| Compound | Space group | Case | Functional | Remark | Calculated band gap [eV] | expt. |
|---|---|---|---|---|---|---|
| C6N6O3 | P21 | at a pressure of 4 GPa | HSE06+D3 | doubtful: it relaxed to a cell whose proportions differ from the given one's by over 8% | 3.62 | - |
| ordered SiS0.5Se1.5 | Cm | - | HSE06+D3 | - | 3.18 | - |
| tungsten molybdenum cobalt silicide (W2MoCo2Si4) | P3m1 | - | HSE03+SOC | - | 0.00 | - |
| Pt-Ni-Cu compound Pt4NiCu5 | P4/mmm | at the lattice parameters of Pt4AuCu5 | OFR2 | - | 0.00 | - |
| Ti6C3S2 | C2/m | +1% biaxial strain in the (100) plane | PBEsol+DMFT | - | 0.00 | - |
| Ag-Cu compound Ag2Cu7 | P-31m | - | mBEEF | - | 0.00 | - |
| L21 FeCo2Ga | - | at a pressure of 6 GPa | r2SCAN meta-GGA | - | 0.00 | FeCo2Ga (Fm-3m) at ambient pressure: band gap = 0 eV (metallic, no gap) |
| ordered In0.25Al0.75Sb0.625As0.375 | P3m1 | (0001) in-plane biaxial strain of -1% | r2SCAN meta-GGA | doubtful: the gap is so narrow that the bands may be crossed or inverted | 0.11 | - |
| ordered Mg0.25Hg0.5Zn0.25Te | R3m | - | optPBE-vdW | - | 0.00 | - |
| Ga-Al-Bi compound GaAl2Bi3 | P3m1 | at the lattice parameters of GaAl2Sb3 | HSE06 hybrid DFT | - | 0.22 | - |
| Fe2InGa3Se8 | C2 | spins ferromagnetic | rev-vdW-DF2 | - | 0.00 | - |
| 2H-NbSe2 | P63/mmc | -1% uniaxial strain along [11-20] | r2SCAN+D3(BJ) | - | 0.00 | unstrained NbSe2 (P63/mmc): band gap = 0 eV (a metal, no gap) |
| Pt-Ni compound Pt5Ni3 | Cmmm | - | MS-B86bl | - | 0.00 | - |
| ordered In0.5Al1.5O3 | C2/m | - | HSE06 hybrid DFT | - | 5.01 | - |
| Sn2BiSbSe2S3 | Cm | - | r2SCAN meta-GGA | - | 0.00 | - |
| ordered Mg0.25Cd0.25Hg0.5Se | Pmm2 | - | DFT (PBEsol) | doubtful: the gap is so narrow that the bands may be crossed or inverted | 0.13 | - |
| Cd2ZnSb2 | P3m1 | - | HSE06 hybrid DFT | - | 0.00 | - |
| barium metaniobate | Pmma | (010) in-plane biaxial strain of -1.6% | TPSSh | - | 2.81 | unstrained BaNb2O6 (C2221): band gap = 3.77 eV (powder, diffuse reflectance) |
| Sc2In2P3F3 | C2 | +1.5% [010] uniaxial strain | GW (G0W0@PBE) | - | 1.25 | - |
| C11H17NSe3 | P1 | - | HSE06+D3 | doubtful: the cell isn't fully relaxed | 3.68 | - |
| silver copper aluminum selenide (Ag2CuAlSe4) | I-4 | - | HSE06 hybrid DFT | - | 0.00 | - |
| Fe-Pt-Ni compound Fe2Pt3Ni2 | Cm | (010) in-plane biaxial strain of -1% | r2SCAN meta-GGA | - | 0.00 | - |
| ordered Hg0.5Zn0.5S0.75Te0.25 | R3m | (11-20) in-plane biaxial strain of +0.5% | HSE06 hybrid DFT | - | 0.00 | - |
| Sr2ZrTiN4 | P4mm | - | r2SCAN meta-GGA | - | 1.27 | - |